First-principles data

formula & symmetry & case & method & remark & result & measured \\
\hline
Ni$_{8}$AuCoSn$_{2}$ & P3m1 & - & TM & - & electronic DOS in a window of about ±0.4 eV centered on the Fermi energy 1.008 states/eV per atom; DOS spin polarization near E$_{F}$ -24.07 %; max. atomic spin moment m$_{s}$ 1.780 μB & - \\
cubic rhenium trioxide & - & - & DFT-PBEsol & - & electronic DOS in a window of about ±0.4 eV centered on the Fermi energy 0.223 states/eV per atom; polycrystalline shear modulus in the Voigt-Reuss-Hill approximation 130.8 GPa; isotropic Young's modulus in the Voigt–Reuss–Hill (VRH) scheme 335.9 GPa; polycrystalline Poisson's ratio ν (Hill average) 0.284; longitudinal sound speed in the polycrystalline material 7.717 km/s; aggregate shear-wave velocity V$_{S}$ 4.241 km/s & shear modulus 125.76 GPa (cubic, 293 K, Hill average from single-crystal elastic constants, resonance), Poisson's ratio 0.235 (cubic, 293 K, Hill average from single-crystal elastic constants, resonance) \\
Sc5Hf3As8 & R-3m & - & r2SCAN+rVV10 & - & electronic DOS in a window of about ±0.4 eV centered on the Fermi energy 0.321 states/eV per atom & - \\
Cr$_{5}$B$_{3}$ & I4/mcm & +0.75% biaxial strain in the (001) plane & DFT (LDA) & - & electronic DOS in a window of about ±0.4 eV centered on the Fermi energy 0.826 states/eV per atom & - \\
TiV$_{2}$NbO$_{8}$ & P2/m & at 7.5 GPa & WC & - & electronic DOS in a window of about ±0.4 eV centered on the Fermi energy 0.494 states/eV per atom; DOS spin polarization near E$_{F}$ 89.71 %; max. atomic spin moment m$_{s}$ 1.027 μB & - \\
HfTi$_{4}$N & C2/c & +3.6% biaxial strain in the (010) plane, other dimensions held & DFT-PBEsol & - & electronic DOS in a window of about ±0.4 eV centered on the Fermi energy 1.021 states/eV per atom; strain energy per atom 35.53 meV atom⁻¹; mean in-plane stress (negative in compression) 9.720 GPa & - \\
Hf$_{3}$TiRh$_{4}$Ge$_{4}$ & Pm & - & DFT-HSE06 & - & electronic DOS in a window of about ±0.4 eV centered on the Fermi energy 0.484 states/eV per atom & - \\
Sb$_{3}$Se$_{3}$O & P6$_{3}$/m & - & OFR2 & doubtful & electronic DOS in a window of about ±0.4 eV centered on the Fermi energy 0.277 states/eV per atom & - \\
HfTiZr$_{2}$Ni$_{2}$Si$_{6}$ & Cm & - & DFT-r2SCAN & - & electronic DOS in a window of about ±0.4 eV centered on the Fermi energy 0.571 states/eV per atom & - \\
La4Sc4Ge4CN & Cmmm & +2.4% uniaxial strain along [100] & WC & - & electronic DOS in a window of about ±0.4 eV centered on the Fermi energy 0.517 states/eV per atom & - \\
Sc$_{3}$Hf$_{2}$ZrRu$_{3}$Ir$_{3}$ & Imm2 & -0.75% biaxial strain in the (010) plane & BEEF-vdW & - & electronic DOS in a window of about ±0.4 eV centered on the Fermi energy 0.339 states/eV per atom & - \\
PuIn$_{2}$ & Cmmm & - & optB86b-vdW & not the ground state & electronic DOS in a window of about ±0.4 eV centered on the Fermi energy 2.428 states/eV per atom; max. atomic spin moment m$_{s}$ 5.210 μB & - \\
Mo$_{5}$SSe$_{4}$Te$_{5}$ & P3m1 & - & rev-vdW-DF2 & doubtful: the average over energy may be far from the value at the Fermi level itself, and can even change the other way & electronic DOS in a window of about ±0.4 eV centered on the Fermi energy 0.560 states/eV per atom & - \\
VTi2Si3C6 & P3m1 & - & WC & - & electronic DOS in a window of about ±0.4 eV centered on the Fermi energy 0.308 states/eV per atom & - \\
C3Te2 & Cmce & at 8 GPa & r2SCAN+D4 & - & electronic DOS in a window of about ±0.4 eV centered on the Fermi energy 0.378 states/eV per atom & - \\
HfNbS4 & P-3m1 & - & r2SCAN+rVV10 & - & electronic DOS in a window of about ±0.4 eV centered on the Fermi energy 0.342 states/eV per atom & - \\
HfNbCrN3 & C2 & - & MS-PBEl & - & electronic DOS in a window of about ±0.4 eV centered on the Fermi energy 0.412 states/eV per atom; DOS spin polarization near E$_{F}$ 19.03 %; max. atomic spin moment m$_{s}$ 2.768 μB & - \\
HfTi2Zn2Al2 & C2/m & - & DFT-PBEsol & - & electronic DOS in a window of about ±0.4 eV centered on the Fermi energy 0.746 states/eV per atom; highest Γ-point phonon frequency of the simulation cell 316.5 cm^-1; E − E(Cmmm ordering) 2.339 meV atom⁻¹ & - \\
W$_{3}$GaC$_{2}$ & P6$_{3}$/mmc & - & AM05 & - & electronic DOS in a window of about ±0.4 eV centered on the Fermi energy 0.590 states/eV per atom & - \\
Ta$_{8}$Nb$_{3}$ & C2/m & - & vdW-DF3-opt2 & - & electronic DOS in a window of about ±0.4 eV centered on the Fermi energy 1.375 states/eV per atom & - \\
hcp Co & P63/mmc & spins parallel & AM05 & - & electronic DOS in a window of about ±0.4 eV centered on the Fermi energy 1.038 states/eV per atom; DOS spin polarization near E$_{F}$ -39.49 %; max. atomic spin moment m$_{s}$ 1.530 μB & Co (P63/mmc): ordered moment 1.71 μB (powder, for Co) \\
CaZn$_{7}$O$_{12}$ & Im$\bar{3}$ & +3% biaxial strain in the (001) plane & vdW-DF2 & - & electronic DOS in a window of about ±0.4 eV centered on the Fermi energy 0.879 states/eV per atom & - \\
C14 TaCo$_{2}$ & P6$_{3}$/mmc & +2.4% biaxial strain in the (10-10) plane & MS-PBEl & - & electronic DOS in a window of about ±0.4 eV centered on the Fermi energy 1.342 states/eV per atom & - \\
BaFePtO6 & P-31c & spins alternating (0001) planes & DFT (LDA) & doubtful & electronic DOS in a window of about ±0.4 eV centered on the Fermi energy 0.541 states/eV per atom & - \\
Lu$_{6}$O$_{3}$N$_{2}$ & C2/m & +1.5% biaxial strain in the (100) plane & HSE12 & - & electronic DOS in a window of about ±0.4 eV centered on the Fermi energy 0.276 states/eV per atom & - \\
SrMn2N3 & Cmcm & -0.75% biaxial strain in the (010) plane & DFT-r2SCAN & - & electronic DOS in a window of about ±0.4 eV centered on the Fermi energy 0.554 states/eV per atom; strain energy per atom 1.327 meV atom⁻¹; mean in-plane stress (negative in compression) -1.310 GPa & - \\
Nb$_{3}$Mo$_{2}$Ru & Cmmm & +1.5% biaxial strain in the (001) plane & r2SCAN-L & - & electronic DOS in a window of about ±0.4 eV centered on the Fermi energy 0.601 states/eV per atom & - \\
Sn$_{4}$Si$_{7}$C & Pm & +2% biaxial strain in the (010) plane, other dimensions held & DFT-PBEsol & - & electronic DOS in a window of about ±0.4 eV centered on the Fermi energy 0.166 states/eV per atom; strain energy per atom 9.090 meV atom⁻¹; mean in-plane stress (negative in compression) 3.231 GPa & - \\
P (phosphorus) & P2/m & - & vdW-DF-cx & - & electronic DOS in a window of about ±0.4 eV centered on the Fermi energy 0.096 states/eV per atom & - \\
HfZn3AlGa2 & C2/m & C2/m order with 67% unlike pairs & vdW-DF & - & electronic DOS in a window of about ±0.4 eV centered on the Fermi energy 0.273 states/eV per atom & - \\
Nb$_{7}$Pt & R$\bar{3}$m & - & HSEsol & - & electronic DOS in a window of about ±0.4 eV centered on the Fermi energy 0.622 states/eV per atom & - \\
Ni$_{2}$BC & P$\bar{1}$ & - & DFT-r2SCAN & - & electronic DOS in a window of about ±0.4 eV centered on the Fermi energy 0.428 states/eV per atom & - \\